Compound & Symmetry & Case & measured & Theory & Result \\
\hline
HfPdNiGa & F-43m, No. 216 & - & - & hybrid DFT (HSE06) & D(E) averaged from about 0.2 eV below to about 0.2 eV above EF 0.476 states/eV per atom; Fermi velocity averaged over the Fermi surface 4.827 10⁵ m/s \\
PbGe & P3m1, No. 156 & - & - & DFT (LDA) & D(E) averaged from about 0.2 eV below to about 0.2 eV above EF 0.195 states/eV per atom \\
Pd5SnP & P4/mmm, No. 123 & - & - & DFT (LDA) & D(E) averaged from about 0.2 eV below to about 0.2 eV above EF 0.453 states/eV per atom \\
ordered CGe0.5Si2.5 & P3m1, No. 156 & - & - & r2SCAN-L & D(E) averaged from about 0.2 eV below to about 0.2 eV above EF 0.118 states/eV per atom \\
Tl2SnSTe2 & P3m1, No. 156 & - & - & DFT (r2SCAN) & D(E) averaged from about 0.2 eV below to about 0.2 eV above EF 0.520 states/eV per atom \\
V2IrC & R3m, No. 160 & +0.5% [11-20] uniaxial strain & - & r2SCAN+SOC & D(E) averaged from about 0.2 eV below to about 0.2 eV above EF 0.495 states/eV per atom; Fermi velocity averaged over the Fermi surface 3.149 10⁵ m/s \\
MgZr2Rh & P4mm, No. 99 & +1.5% [110] uniaxial strain & - & LAK & D(E) averaged from about 0.2 eV below to about 0.2 eV above EF 0.442 states/eV per atom; Fermi velocity averaged over the Fermi surface 4.279 10⁵ m/s \\
Sr2N2Cl & C2/c & - & - & hybrid DFT (HSE06) & D(E) averaged from about 0.2 eV below to about 0.2 eV above EF 0.131 states/eV per atom; isotropic shear modulus μ (Hill approximation) 26.94 GPa; modulus of elasticity (Hill average) 67.56 GPa; ν_VRH 0.254; longitudinal sound velocity vl (polycrystalline) 4.541 km/s; S-wave velocity of the polycrystalline material 2.608 km/s \\
ordered Zr1.5Ti0.5PTe2 & Pm, No. 6 & - & - & optB88-vdW & D(E) averaged from about 0.2 eV below to about 0.2 eV above EF 0.438 states/eV per atom \\
W2NiAl3 & R-3m, No. 166 & -3% [0001] uniaxial strain & - & DFT (PBEsol) & D(E) averaged from about 0.2 eV below to about 0.2 eV above EF 0.394 states/eV per atom; strain energy Es 16.91 meV atom⁻¹; axial stress under uniaxial loading (tensile positive) -13.57 GPa \\
Heusler ScCu2In & Fm-3m & -1% biaxial strain in the (001) plane & - & DFT (LDA) & D(E) averaged from about 0.2 eV below to about 0.2 eV above EF 0.349 states/eV per atom; Fermi velocity averaged over the Fermi surface 5.946 10⁵ m/s; strain energy Es 1.424 meV atom⁻¹; direction-averaged in-plane stress σip (positive for tension) -1.373 GPa \\
YPtGe3 & I4mm & - & - & DFT (r2SCAN) & D(E) averaged from about 0.2 eV below to about 0.2 eV above EF 0.260 states/eV per atom; Drude ħω_p (rms average over x, y and z) 4.780 eV; basal-plane Drude plasma energy ħω_p 5.464 eV; free-carrier plasma energy in the c direction 2.972 eV; ⟨ρλ⟩ (orientational average) 19.59 10⁻¹⁶ Ω m²; basal-plane ρλ 15.40 10⁻¹⁶ Ω m² \\
SrLuZn2Ga2 & P-3m1, No. 164 & - & - & HISS & D(E) averaged from about 0.2 eV below to about 0.2 eV above EF 0.316 states/eV per atom \\
TiHfCAs & P63mc, No. 186 & in the unit cell of TiNbCAs & - & DFT (r2SCAN) & D(E) averaged from about 0.2 eV below to about 0.2 eV above EF 0.558 states/eV per atom \\
NiPt & R-3m, No. 166 & +2.25% isotropic strain within the (10-10) plane & unstrained Ni0.5Pt0.5 (alloy, Fm-3m): ordered moment 0.28 μB (for Ni, magnetic diffuse neutron scattering) & hybrid DFT (HSE06) & D(E) averaged from about 0.2 eV below to about 0.2 eV above EF 0.294 states/eV per atom; near-EF spin polarization 2.85 %; largest on-site spin moment 1.197 μB; strain energy Es 16.46 meV atom⁻¹; direction-averaged in-plane stress σip (positive for tension) 8.417 GPa \\
CaAg5Si & P4/mmm, No. 123 & in the unit cell of CaPd5Si & - & PBEsol+SOC & D(E) averaged from about 0.2 eV below to about 0.2 eV above EF 0.365 states/eV per atom \\
TiVGe & P4/nmm & - & - & DFT (r2SCAN) & D(E) averaged from about 0.2 eV below to about 0.2 eV above EF 0.527 states/eV per atom; Drude ħω_p (rms average over x, y and z) 3.836 eV; basal-plane Drude plasma energy ħω_p 4.252 eV; free-carrier plasma energy in the c direction 2.826 eV; ⟨ρλ⟩ (orientational average) 13.59 10⁻¹⁶ Ω m²; basal-plane ρλ 11.65 10⁻¹⁶ Ω m² \\
La2PtCuGe2 & P-6m2, No. 187 & - & - & DFT (r2SCAN) & D(E) averaged from about 0.2 eV below to about 0.2 eV above EF 0.539 states/eV per atom; Drude ħω_p (rms average over x, y and z) 3.034 eV; basal-plane Drude plasma energy ħω_p 3.668 eV; free-carrier plasma energy in the c direction 0.835 eV; ⟨ρλ⟩ (orientational average) 26.65 10⁻¹⁶ Ω m²; basal-plane ρλ 18.69 10⁻¹⁶ Ω m² \\
Zr2InN & R-3m, No. 166 & - & - & hybrid DFT (HSE06) & D(E) averaged from about 0.2 eV below to about 0.2 eV above EF 0.355 states/eV per atom; Fermi velocity averaged over the Fermi surface 4.575 10⁵ m/s \\
LaPdMnGe2 & I-4m2 & -1% biaxial strain in the (110) plane & - & DFT (r2SCAN) & D(E) averaged from about 0.2 eV below to about 0.2 eV above EF 0.315 states/eV per atom; near-EF spin polarization 13.32 %; largest on-site spin moment 3.957 μB; strain energy Es 2.028 meV atom⁻¹; direction-averaged in-plane stress σip (positive for tension) -1.707 GPa \\
Ti2MoCu & P4/mmm, No. 123 & - & - & MS1 & D(E) averaged from about 0.2 eV below to about 0.2 eV above EF 0.974 states/eV per atom; Fermi velocity averaged over the Fermi surface 3.339 10⁵ m/s \\
FeAlGe & P4/nmm, No. 129 & sheared by +2.25% between the [110] and [001] axes & - & DFT (PBEsol) & D(E) averaged from about 0.2 eV below to about 0.2 eV above EF 0.640 states/eV per atom; strain energy Es 1.337 meV atom⁻¹; shear stress 1.372 GPa \\
Mg2YAs2 & P-3m1, No. 164 & - & - & AM05 & D(E) averaged from about 0.2 eV below to about 0.2 eV above EF 0.336 states/eV per atom \\
NbGa & Cmcm, No. 63 & - & - & DFT (PBEsol) & D(E) averaged from about 0.2 eV below to about 0.2 eV above EF 0.269 states/eV per atom; Fermi velocity averaged over the Fermi surface 4.299 10⁵ m/s; isotropic shear modulus μ (Hill approximation) 81.15 GPa; modulus of elasticity (Hill average) 210.2 GPa; Drude ħω_p (rms average over x, y and z) 3.176 eV; ⟨ρλ⟩ (orientational average) 25.90 10⁻¹⁶ Ω m² \\